Computed values

Q: What does MACE-MPA-0 (machine-learned potential) give for Ta3As in Pm-3n (on the lattice of V3As)?
A: The wavenumber of the lowest-lying optical phonon at the Brillouin zone centre (negative if imaginary) is 130.5 cm^-1.

Task: estimate the SevenNet-l3i5 (machine-learned potential) result for B2S2Te9 in #5 (remark: doubtful: it includes the strain energy of another functional's geometry).
Answer: ΔHf 0.18 eV atom⁻¹

Q: What does TASK give for Li2SiO3 in #9?
A: The theoretical smallest direct gap is 8.033 eV.

Task: estimate the r²SCAN result for K2GaCoO4 in Pm.
Answer: volume 17.3 Å3/atom

Task: estimate the LDA result for Mg2Zn4S2Te3Se in #5.
Answer: ΔHf -0.69 eV atom⁻¹

Task: estimate the PET-MAD-S 1.6 (machine-learned potential) result for CaLa2Se4 in Fd-3m.
Answer: G_VRH 5.41 GPa, E_VRH 15.58 GPa, C11 44.46 GPa, C12 41.78 GPa, C44 12.35 GPa and νH 0.439

Task: estimate the MACE-MPA-0 (machine-learned potential) result for TaTi2SiC4 in #156 (-0.8% uniaxial deformation along [0001]).
Answer: volume 12.7 Å3/atom

Q: What does vdW-DF2 give for YRuZn in P-6m2?
A: The volume is 20.8 Å3/atom.

Q: What does PET-MAD-S 1.6 (machine-learned potential) give for ordered Mg0.25Cd0.25Hg0.25Zn0.25S in #6?
A: The volume is 23.3 Å3/atom.

Q: What does GGA-PBEsol give for NbS in #187 ((10-10)-plane biaxial strain: -2%)?
A: The theoretical bandgap energy is 0.00 eV.

Task: estimate the DD-r2SCANH result for ordered CdS0.2Se0.2Te0.6 in #160.
Answer: theoretical smallest direct gap 1.299 eV

Task: estimate the PET-MAD-S 1.6 (machine-learned potential) result for LiZrCu4 in #216 (+4.5% shear deformation between [110] and [001]).
Answer: strain-induced change in total energy 5.521 meV per atom and τ 2.906 GPa

Q: What does GGA-PBEsol give for ordered Ba0.25Sr0.5Ca0.25S in #10?
A: The shear sound speed (polycrystalline) is 2.964 km/s and the Debye temperature from elastic constants is 326.7 K.

Task: estimate the HSE result for Mg5ZnS2Te4 in #156 ((0001)-plane biaxial strain: +2.4%).
Answer: volume 30.0 Å3/atom

Q: What does PET-OMAD-S (machine-learned potential) give for Pt3Ag5 in #166?
A: The wavenumber of the lowest-lying optical phonon at the Brillouin zone centre (negative if imaginary) is 80.95 cm^-1.

Task: estimate the r²SCAN result for delafossite CuGaO2 in R-3m (-0.5% biaxial strain in the (10-10) plane) (remark: without LO-TO splitting).
Answer: highest Γ-point phonon frequency 736 cm^-1
When unstrained CuGaO2 (rhombohedral delafossite, R-3m) is measured, the highest zone-centre phonon is 729 cm⁻¹ (Raman spectroscopy).

Q: What does GGA-PBEsol give for In3AsS3 in #8?
A: The Debye temperature from elastic constants is 187.2 K.

Q: What does PBEsol+SOC give for MgCd2STe2 in #156 (remark: without LO-TO splitting)?
A: The highest Γ-point phonon frequency is 265 cm^-1.

Task: estimate the HSE result for Mg2ScIn in #123 (remark: without LO-TO splitting).
Answer: highest Γ-point phonon frequency 261 cm^-1

Q: What does r2SCAN+rVV10 give for HfZrTi2S8 in P3m1?
A: The volume is 21.0 Å3/atom.

Q: What does r2SCAN+rVV10 give for ordered Ti0.5Hf0.5S0.5Se1.5 in #156 (P = 1.5 GPa) (remark: without LO-TO splitting)?
A: The highest Γ-point phonon frequency is 329 cm^-1.

Task: estimate the r2SCAN+D3(BJ) result for TiSn5In2O2 in #139.
Answer: volume 22.5 Å3/atom

Q: What does AM05 give for HgP2 in Pna21?
A: The volume is 22.8 Å3/atom.

Task: estimate the GGA-PBEsol result for SrPtGa3 in #107 (P = 5 GPa) (remark: without LO-TO splitting).
Answer: highest Γ-point phonon frequency 228 cm^-1